When CaC2 in Cmcm is calculated with DFT (LDA), the V/N is 12.2 Å3/atom. As measured, CaC2 (P-1) has a volume of 16.32 Å³/atom (diffraction).
We ran RPBE on the Ti2PtPdSi2(100) surface in Pmn21, No. 31 (7.6 Å thin film) (remark: doubtful: it includes the strain energy of another functional's geometry) and found that its surface energy γ is 2.01 J m⁻².